DFT results

Task: estimate the HSE06 hybrid DFT result for ZnCN2 (space group I-42d).
Answer: mean atomic volume 13 Å³/atom
When ZnCN2 (I-42d) is measured, the volume is 13.16 Å³/atom (293 K, diffraction).

Task: estimate the r2SCAN meta-GGA result for In2NiBa (space group Cmcm, orthorhombic).
Answer: mean atomic volume 27 Å³/atom

Q: What does r2SCAN meta-GGA give for ThGa2 (space group P6/mmm)?
A: The mean atomic volume is 22 Å³/atom.
As measured, it has a volume of 22.17 Å³/atom (diffraction).

Task: estimate the r2SCAN meta-GGA result for Ga3Au5Na (space group C2, monoclinic).
Answer: mean atomic volume 21 Å³/atom

Task: estimate the r²SCAN+rVV10 result for CuNa2RbO2 (space group I4/mmm, tetragonal).
Answer: mean atomic volume 17 Å³/atom

Task: estimate the r2SCAN meta-GGA result for Pt4Pd3Ir3H2 (space group R-3m, rhombohedral).
Answer: mean atomic volume 13 Å³/atom

Q: What does r²SCAN+rVV10 give for cubic perovskite CaKH3?
A: The mean atomic volume is 17 Å³/atom.

Task: estimate the vdW-DF-cx result for CdBaTeS (space group Cmc21, orthorhombic).
Answer: mean atomic volume 30 Å³/atom

Q: What does r²SCAN+rVV10 give for YBS3 (space group R32, rhombohedral)?
A: The mean atomic volume is 22 Å³/atom.

Task: estimate the GGA-PBEsol result for Sn2ThLu3C2 (space group P3m1, trigonal).
Answer: mean atomic volume 21 Å³/atom

Task: estimate the r²SCAN+rVV10 result for CuAu-ordered InGaP2 (space group P-4m2).
Answer: mean atomic volume 23 Å³/atom

Task: estimate the r2SCAN meta-GGA result for TlCs2AsO3 (space group R3m, rhombohedral).
Answer: mean atomic volume 26 Å³/atom